Calculated properties

DFT (PBE) gives MgZn₂O₃ [Cm] a computed bandgap of 1.4 eV. Experiment gives MgZn2O3 (alloy, P63mc) a band gap of 3.99 eV (film, optical transmission).
MACE-MPA-0 (machine-learned potential) gives Sc₄Al₃N₇ [R3m] a lowest Γ-point phonon frequency excluding acoustic modes (imaginary reported as negative) of 92.88 1/cm.
DFT (PBEsol) predicts that Pd₂AuIn [Fm3̄m] has a cell volume per atom of 16 Å³/atom.
DFT (LDA) gives SbFeO₂F₂ [C2/c] (at 8 GPa) a net magnetic moment μ of 0.0 Bohr magnetons per atom.
PET-OMat-S (machine-learned potential) predicts that Ni4SiTi3 [Pm] has a G_VRH of 54.25 GPa, an E_VRH of 146.4 GPa, a Poisson's ratio (Voigt–Reuss–Hill average) of 0.349, a speed of sound (longitudinal, polycrystalline) of 6.007 km/s, a vt (polycrystal) of 2.890 km/s and a ΘD (elastic) of 411.5 K.
DFT (PBEsol) predicts that Nb₅Pt₃Si₈ [Pm] has a N(E) within ~0.4 eV of EF of 0.447 states/eV per atom.
PBEsol+D3(BJ) gives ZnGePAs [P3m1] a cell volume per atom of 21 Å³/atom.
DFT (PBEsol) predicts that fluorite-type PtSn₂ has a cell volume per atom of 23 Å³/atom. Experiment gives it a volume of 22.25 Å³/atom (diffraction).